- perovskite-type Rh₃ScB: DFT-PBEsol mean density of states in a window of roughly ±0.4 eV centred on E_F 0.526 states/eV per atom
- SrGa2H2 (P-3m1): DFT (LDA) mean density of states in a window of roughly ±0.4 eV centred on E_F 0.058 states/eV per atom
- PtSnTe₄ (P2/m, No. 10), neutral Cᵢ, supercell size: 24 atoms: DFT-PBEsol mean density of states in a window of roughly ±0.4 eV centred on E_F 0.424 states/eV per atom
- palladium diselenide (Pbca, No. 61), neutral V(Se), supercell size: 24 atoms: DFT (LDA) mean density of states in a window of roughly ±0.4 eV centred on E_F 0.586 states/eV per atom
- TiAu4 (C2/m), Cu substituting for Au, 1 in 24: AM05 (remark: doubtful) mean density of states in a window of roughly ±0.4 eV centred on E_F 0.478 states/eV per atom
- B2 AlIr (Pm3̄m, No. 221), neutral Ir(Al), supercell size: 32 atoms: DFT-PBEsol mean density of states in a window of roughly ±0.4 eV centred on E_F 0.363 states/eV per atom
- GaCr₂AuO₄ (C2/m, No. 12), -1% biaxial strain in the (001) plane, indexed on the ordered cell: DFT-PBE (remark: not the ground state) mean density of states in a window of roughly ±0.4 eV centred on E_F 0.226 states/eV per atom, spin polarization near the Fermi level 22.94 %, maximum local spin moment 2.760 μB
- Sn₄In (Ccce, No. 68): DFT-PBE mean density of states in a window of roughly ±0.4 eV centred on E_F 0.546 states/eV per atom
- CuCdO₂ (P3m1, No. 156): DFT-PBEsol mean density of states in a window of roughly ±0.4 eV centred on E_F 0.581 states/eV per atom, spin polarization near the Fermi level -35.42 %, maximum local spin moment 0.514 μB
- MoTiS₂Se₂ (P6̄m2, No. 187), neutral Oᵢ, supercell size: 24 atoms: PBE+D3(BJ) (remark: doubtful: the average over energy may be far from the value at the Fermi level itself, and can even change the other way) mean density of states in a window of roughly ±0.4 eV centred on E_F 0.262 states/eV per atom
- ordered Nb₀.₅Ta₀.₅TiSi₂ (Pmmm, No. 47): WC mean density of states in a window of roughly ±0.4 eV centred on E_F 0.514 states/eV per atom
- Zr₃HfCN₃ (Pmmm, No. 47): vdW-DF-cx mean density of states in a window of roughly ±0.4 eV centred on E_F 0.294 states/eV per atom
- Ni4AuCuSn2 (R-3m): r2SCAN+SOC mean density of states in a window of roughly ±0.4 eV centred on E_F 0.521 states/eV per atom
- ScVSi2S2 (P4mm): LAK mean density of states in a window of roughly ±0.4 eV centred on E_F 0.400 states/eV per atom
- NbMo₃S₈ (P6̄m2, No. 187): PBE+D3(BJ) mean density of states in a window of roughly ±0.4 eV centred on E_F 0.189 states/eV per atom
- ordered Ta₀.₅Nb₀.₅C (Pmma, No. 51), W(Nb), site fraction 1/8: r2SCAN+SOC mean density of states in a window of roughly ±0.4 eV centred on E_F 0.361 states/eV per atom
- ordered Zr₀.₂Ti₀.₈N (R3̄m, No. 166), B(N) (site 1 of 3), 20% B doping: DFT-PBE mean density of states in a window of roughly ±0.4 eV centred on E_F 0.370 states/eV per atom
- ordered Hf₀.₅Zr₀.₅TaO₄ (I4̄, No. 82): DFT-PBE (remark: doubtful) mean density of states in a window of roughly ±0.4 eV centred on E_F 0.608 states/eV per atom
- Co2Al3 (C2/m): SCAN mean density of states in a window of roughly ±0.4 eV centred on E_F 0.477 states/eV per atom
- FePd (P63/mmc): DFT-r2SCAN mean density of states in a window of roughly ±0.4 eV centred on E_F 0.857 states/eV per atom, spin polarization near the Fermi level -69.13 %, maximum local spin moment 3.134 μB; vs lab value: FePd (P4/mmm): ordered moment 3.01 μB (for Fe, extrapolated from room temperature to 0 K, by neutron diffraction)
- Cu2HfP2 (P-3m1): WC mean density of states in a window of roughly ±0.4 eV centred on E_F 0.149 states/eV per atom
- BiThSe (P4/nmm, No. 129): DFT-PBEsol mean density of states in a window of roughly ±0.4 eV centred on E_F 0.745 states/eV per atom
- Cu₂SrSb₂ (P4/nmm, No. 129), Cd(Sb) (5-fold site), 25% Cd doping: DFT-r2SCAN mean density of states in a window of roughly ±0.4 eV centred on E_F 0.391 states/eV per atom
- ordered Si₀.₅Ge₀.₃₇₅Sn₀.₁₂₅ (P3m1, No. 156), Al(Si) (next to 4 Si), 25% Al doping: rev-vdW-DF2 mean density of states in a window of roughly ±0.4 eV centred on E_F 0.254 states/eV per atom
- dhcp Al (P63/mmc), neutral Al vacancy (site 2 of 2), 48-atom cell: DFT-r2SCAN mean density of states in a window of roughly ±0.4 eV centred on E_F 0.357 states/eV per atom
- ordered W₀.₈Mo₀.₂Si₂ (Fmmm, No. 69), Re(W) (site 1 of 2), site fraction 1/12: DFT-PBEsol mean density of states in a window of roughly ±0.4 eV centred on E_F 0.135 states/eV per atom
- Co₄MoNb (F4̄3m, No. 216): DFT-PBEsol mean density of states in a window of roughly ±0.4 eV centred on E_F 1.660 states/eV per atom
- Ti4Si3Ge (Cmmm), Sc substituting for Ti (site 1 of 2), 25% Sc: PW91 mean density of states in a window of roughly ±0.4 eV centred on E_F 0.660 states/eV per atom
- diplatinum silicide (P6̄2m, No. 189): DFT-PBEsol mean density of states in a window of roughly ±0.4 eV centred on E_F 0.216 states/eV per atom
- ordered Hf₀.₅Zr₀.₅W₂ (F4̄3m, No. 216), neutral V(W), supercell size: 24 atoms: DFT-r2SCAN mean density of states in a window of roughly ±0.4 eV centred on E_F 0.684 states/eV per atom
- Ta2W (P4/mmm), Hf substituting for Ta (next to 8 Ta), 1 in 16: DFT-r2SCAN mean density of states in a window of roughly ±0.4 eV centred on E_F 0.896 states/eV per atom
- B20 AlPt (P2₁3, No. 198), neutral Al(Pt), supercell size: 32 atoms: DFT-PBEsol mean density of states in a window of roughly ±0.4 eV centred on E_F 0.175 states/eV per atom